First-principles data

When Ag2HgSnSSe3 [Cm] is calculated with PET-OMAD-S (machine-learned potential), the Hill shear modulus is 13.23 GPa, the Hill-averaged Young's modulus is 36.59 GPa, the polycrystalline Poisson's ratio ν (Hill average) is 0.382, the polycrystalline P-wave velocity is 3.316 km s⁻¹, the aggregate shear-wave velocity VS is 1.447 km s⁻¹ and the Debye temperature from elastic constants is 163.4 K.
When Mn2Co3Si [P63/mmc] is calculated with MACE-MPA-0 (machine-learned potential), the Hill shear modulus is 79.13 GPa, the Hill-averaged Young's modulus is 202.3 GPa, the C11 is 280.3 GPa, the C12 is 100.1 GPa, the C13 is 93.03 GPa and the C33 is 241.1 GPa.
We ran SevenNet-l3i5 (machine-learned potential) on ordered SnS0.6Se0.2Te0.2 [R3m] and found that its Hill shear modulus is 14.80 GPa, its Hill-averaged Young's modulus is 39.00 GPa, its C11 is 70.56 GPa, its C12 is 27.50 GPa, its C13 is 28.03 GPa and its C33 is 34.51 GPa.
When Ir2Ti [Cmmm] is calculated with PET-MAD-S 1.6 (machine-learned potential), the Hill shear modulus is 147.0 GPa, the Hill-averaged Young's modulus is 368.3 GPa, the polycrystalline Poisson's ratio ν (Hill average) is 0.253, the polycrystalline P-wave velocity is 5.197 km s⁻¹, the aggregate shear-wave velocity VS is 2.989 km s⁻¹ and the Debye temperature from elastic constants is 404.9 K.
When MgTi3Cu4 [R-3m] is calculated with SevenNet-0 (machine-learned potential), the Hill shear modulus is 23.09 GPa, the Hill-averaged Young's modulus is 64.30 GPa, the C11 is 139.4 GPa, the C12 is 85.32 GPa, the C13 is 78.25 GPa and the C33 is 136.8 GPa.
We ran SevenNet-0 (machine-learned potential) on Ga3Al3N5As [P3m1] and found that its Hill shear modulus is 20.81 GPa, its Hill-averaged Young's modulus is 57.33 GPa, its C11 is 232.2 GPa, its C12 is 98.26 GPa, its C13 is 28.80 GPa and its C33 is 71.67 GPa.
When Co3Pt2Mn [C2/m] is calculated with MACE-MPA-0 (machine-learned potential), the Hill shear modulus is 94.76 GPa, the Hill-averaged Young's modulus is 244.6 GPa, the polycrystalline Poisson's ratio ν (Hill average) is 0.291, the polycrystalline P-wave velocity is 4.936 km s⁻¹, the aggregate shear-wave velocity VS is 2.680 km s⁻¹ and the Debye temperature from elastic constants is 378.2 K.
In experiments on CoSi (P213), the C11 is 345.3 GPa (single crystal, 300 K), the C12 is 133.2 GPa (single crystal, 6.5 K, sound velocities) and the C44 is 115.9 GPa (single crystal, 300 K). We ran PET-OMAD-S (machine-learned potential) on B20 CoSi and found that its Hill shear modulus is 119.9 GPa, its Hill-averaged Young's modulus is 305.7 GPa, its C11 is 381.1 GPa, its C12 is 149.2 GPa, its C44 is 122.6 GPa and its polycrystalline Poisson's ratio ν (Hill average) is 0.275.
We ran GGA-PBEsol on MnLiNa2H6 [P-3m1] and found that its Hill shear modulus is 12.28 GPa, its Hill-averaged Young's modulus is 30.14 GPa, its C11 is 45.60 GPa, its C12 is 10.50 GPa, its C13 is -2.70 GPa and its C33 is 64.89 GPa.
We ran PET-OMat-S (machine-learned potential) on Co4Pd3Mn2 [C2/m] and found that its Hill shear modulus is 45.98 GPa, its Hill-averaged Young's modulus is 123.6 GPa, its polycrystalline Poisson's ratio ν (Hill average) is 0.344, its polycrystalline P-wave velocity is 4.565 km s⁻¹, its aggregate shear-wave velocity VS is 2.223 km s⁻¹ and its Debye temperature from elastic constants is 314.8 K.
We ran PET-MAD-S 1.6 (machine-learned potential) on W5NbTa2 [Cmmm] and found that its Hill shear modulus is 83.03 GPa, its Hill-averaged Young's modulus is 217.7 GPa, its polycrystalline Poisson's ratio ν (Hill average) is 0.311, its polycrystalline P-wave velocity is 4.202 km s⁻¹, its aggregate shear-wave velocity VS is 2.202 km s⁻¹ and its Debye temperature from elastic constants is 287.1 K.
We ran PET-MAD-S 1.6 (machine-learned potential) on AgFr2Br6 [Fm-3m] and found that its Hill shear modulus is 1.10 GPa, its Hill-averaged Young's modulus is 3.23 GPa, its C11 is 21.42 GPa, its C12 is 20.57 GPa, its C44 is 2.02 GPa and its polycrystalline Poisson's ratio ν (Hill average) is 0.474.